Experiment gives Al0.4Ga0.6N (alloy, wurtzite, P63mc) a band gap of 4.22 eV (film, 295 K, optical transmission). HSE06 predicts that rhombohedral Ga$_3$Al$_2$N$_5$ (space group R3m) has a theoretical lowest direct bandgap of 3.773 eV.